DFT results

According to DD-r2SCANH, K5BiO5 (C2/m) has a computed smallest direct gap of 3.310 eV.
At the HSE06 level, Ba5SrTi4O14 (Amm2) (+1% uniaxial strain along [001], other dimensions held) shows a computed smallest direct gap of 3.365 eV.
According to HSE06, Mg₄HgS₅ (I-4, tetragonal) (+1.5% uniaxial strain parallel to [110]) has a computed smallest direct gap of 3.416 eV, a hole eff. mass (directional harmonic avg.) of 0.682 m_e, a strain energy per atom of 0.722 meV/atom and a uniaxial stress (tension positive) of 0.688 GPa.
As measured, unstrained SiO2 (P42/mnm) has an optical gap of 8.75 eV (single crystal, 290 K, optical absorption threshold). At the PBEsol level, silicon dioxide (P2₁2₁2₁, orthorhombic) (ε_biax = -1% in the (001) plane) shows a computed smallest direct gap of 5.569 eV.
According to PBEsol, SrTeWO₆ (P3, trigonal) has a computed smallest direct gap of 2.870 eV.
When unstrained AgGaO2 (β, Pna21) is measured, the band gap is 2.1 eV. According to LDA, alpha-AgGaO2 (R-3m) (+0.8% uniaxial strain along [0001]) has a computed smallest direct gap of 1.949 eV.
According to DD-r2SCANH, C₁₀H₄N₂S₂ (P-1, triclinic) (ε_biax = -0.5% in the (010) plane) has a computed smallest direct gap of 4.039 eV.
According to SCAN, HfSnO₄ (Cc, monoclinic) has a computed smallest direct gap of 4.402 eV.
At the rMGGAC level, Be4CdTe5 (P3m1) shows a computed smallest direct gap of 2.184 eV.
At the LMBJ level, C4H8N3O4P (P1) shows a computed smallest direct gap of 4.556 eV.
According to HSE06, AgAlGeO4 (I-4) (-1.2% biaxial strain in the (001) plane) has a computed smallest direct gap of 2.440 eV.
At the HSE06+D3(BJ) level, C₈H₁₀N₂ (P2₁/c, monoclinic) shows a computed smallest direct gap of 7.848 eV and a hole eff. mass (directional harmonic avg.) of 1.697 m_e.